Calculated properties

Q: What does DFT (PBEsol) give for Mg<sub>5</sub>Si (P-62m) (remark: doubtful: two programs disagree under PBEsol)?
A: The resistivity at 300 K is 15.4 μΩ cm.

Q: What does HSE06 hybrid DFT give for tetragonal scheelite LuNbO<sub>4</sub>?
A: The volume is 11.9 Å³ per atom.

Task: estimate the EAM (force field) result for γ-TiCu (+3% biaxial strain parallel to (110), zero out-of-plane strain).
Answer: energy relative to the unstrained cell 19.23 meV/atom and mean in-plane stress, positive in tension 6.234 GPa

Q: What does RPA@PBEsol give for CaZrPd2 (P4/mmm) (remark: doubtful: it includes the strain energy of another functional's geometry)?
A: The formation energy is -0.67 eV per atom.

Task: estimate the HSE06 hybrid DFT result for PdCd (Pnma).
Answer: volume 17.2 Å³ per atom
Experiment gives PdCd (P4/mmm) a volume of 16.64 Å³/atom (diffraction).

Task: estimate the HSE06 hybrid DFT result for TiSiC<sub>2</sub> (Pmc2<sub>1</sub>).
Answer: calculated smallest direct gap 1.491 eV

Q: What does r2SCAN meta-GGA give for Sc4TiVNi6 (C2/m) (at 15 GPa)?
A: The volume is 13.4 Å³ per atom.

Task: estimate the r2SCAN meta-GGA result for NbMo<sub>4</sub>Pt<sub>2</sub>Rh (P-4m2).
Answer: density 12.84 g/cm³, mean distance to the nearest neighbour 2.534 Å, lattice constant a 5.013 Å, lattice constant c 4.991 Å and mean distance from the Rh site to its 14 nearest neighbours 2.892 Å